r2SCAN meta-GGA run on Ga2Hf5N3 in R-3m finished: elongation of the equilibrium morphology = 1.34, Wulff shape flatness = 1, area fraction of the dominant facet family in the Wulff shape = 31 %, weighted surface energy of the Wulff shape = 1.866 J m-2, nanoparticle formation energy (size 5 nm) = -1.124 eV per atom, equilibrium morphology sphericity = 0.93
HSE06 hybrid DFT run on CaIn2Se4 in Fddd, no. 70 finished: calculated direct band gap = 2.46 eV, calculated electronic band gap E_g with SOC included = 2.37 eV
r2SCAN meta-GGA run on B2 YIr in Pm-3m, neutral Y vacancy finished: net magnetic moment of the vacancy supercell relative to the pristine supercell = 0.00 Bohr magnetons
HSE06 hybrid DFT run on CaLaAlO4 in Cmcm, no. 63 finished: formation energy per atom = -3.29 eV per atom
r2SCAN+D4 run on Nb2PtSe7 in C2/m, no. 12 finished: density ρ = 6.90 g/cc, energy above the convex hull of competing phases = 19 meV per atom, total density of states (TDOS) at E_F = 0.12 per eV per atom
r2SCAN meta-GGA run on TiIr(110) surface in Cmmm, no. 65 finished: surface formation energy = 1.93 J m-2
r2SCAN meta-GGA run on Hg4BeSe5 in I-4, (100) surface finished: surface formation energy = 0.20 J m-2
G₀W₀@r2SCAN (with r2SCAN's spin-orbit coupling added) run on Sr3LaNb3O12 in R3, no. 146 finished: calculated minimum direct band gap (G0W0+SOC) = 5.28 eV, calculated G0W0+SOC direct–fundamental gap difference = 0.19 eV
the study of doping limits (r2SCAN, against HSE06's band edges) run on tetragonal lanthanum vanadate finished: n-type Fermi-level limit below E_C = -0.88 eV
r2SCAN meta-GGA run on HfNb4C4 in I4/m, no. 87 finished: bulk modulus = 236 GPa
r2SCAN+rVV10 run on Nd5GaBi3 in P63/mcm (remark: 4f moments left out) finished: magnetization M = 0.00 μB per atom
r2SCAN+U run on MgMn2(PO4)2 in P-1, no. 2 finished: bulk modulus = 81 GPa
r2SCAN meta-GGA run on antiperovskite Ca3BiN(100) surface in Pm-3m, no. 221 (remark: on (100), with the saddle 0.11 eV below the gas) finished: r2SCAN E_act for surface dissociation of H2 (gas-phase initial state) = 0 eV
r2SCAN meta-GGA run on Mg2CdO3 in P-3m1, no. 164 finished: position of the hole polaron level relative to the valence band edge = 1.20 eV, self-trapping energy E_ST of a hole = 0.383 eV
r2SCAN meta-GGA run on Zr3FeSi3 in C2/m, no. 12 finished: shear modulus of elasticity = 95 GPa, elastic modulus (E) = 235 GPa
r2SCAN+U run on CrIrO4 in Cmmm, no. 65 (remark: the magnetic order is undecided) finished: max. atomic moment = 2.20 Bohr magnetons, net magnetization = 0.31 T, modulus of the electron spin polarization P(E_F) = 1 %, lowest energy among non-FM spin configurations, referenced to FM = 3 meV per magnetic atom
r2SCAN meta-GGA run on ThTiGe3 in P63/mmc, (20-21) surface finished: surface formation energy = 1.19 J m-2
a fit to the RPA's screening (on r2SCAN's bands) run on SiAs4Se8 in P-4 finished: inverse screening radius = 1.18 Å⁻¹
r2SCAN meta-GGA run on ZnSiF6 (zinc fluorosilicate) in R-3, no. 148 finished: density ρ = 3.90 g/cc, energy above the convex hull of competing phases = -31 meV per atom, cohesive energy per atom = 4.54 eV per atom
r2SCAN meta-GGA run on AcNiSn in P21/c, no. 14 finished: average volume per atom = 25.6 Å³/atom
r2SCAN meta-GGA run on ZnO (zinc oxide) finished: bulk modulus = 150 GPa [measured: bulk modulus = 143 GPa]
r2SCAN meta-GGA run on Ti4N5 in C2/m, neutral N vacancy finished: net magnetic moment of the vacancy supercell relative to the pristine supercell = 0.00 Bohr magnetons
r2SCAN meta-GGA run on Co3AlSi5 in C2/c finished: ΔE_H2O* (r2SCAN) = -0.99 eV, ΔE_NH3* (r2SCAN) = -1.40 eV, r2SCAN adsorption energy difference (H2O minus NH3) = 0.412 eV
r2SCAN+rVV10 run on Sc2BiTe(10-17) surface in R-3m, no. 166 finished: work function Φ = 3.79 eV
r2SCAN meta-GGA run on TiIrGe(210) surface in Pnma, no. 62 finished: work function Φ = 4.57 eV
DD-RSH-CAM with spin-orbit coupling run on As2Te2S in C2/m finished: calculated bandgap = 0.77 eV
r2SCAN+rVV10 run on Al2GeSe in I-42d, no. 122 finished: average volume per atom = 23.5 Å³/atom
r2SCAN meta-GGA run on Mn2VGa in Fm-3m, no. 225 finished: magnetization M = 1.11 μB per atom [measured: saturation moment per atom = 0.415 μB (L2_1)]
r2SCAN meta-GGA run on B2 LaAg(321) surface finished: surface formation energy = 0.87 J m-2
r2SCAN meta-GGA run on MnSn in P6/mmm, no. 191 finished: formation energy per atom = -0.04 eV per atom
r2SCAN meta-GGA run on Mg15Hf48CrN16 in Fmm2, no. 42 finished: bulk modulus = 123 GPa
r2SCAN+rVV10 run on RbHg(NO3)Br2(0001) surface in P63/mmc, no. 194 finished: ionization potential (semilocal DFT) = 6.26 eV, semi-local DFT electron affinity (EA) = 2.90 eV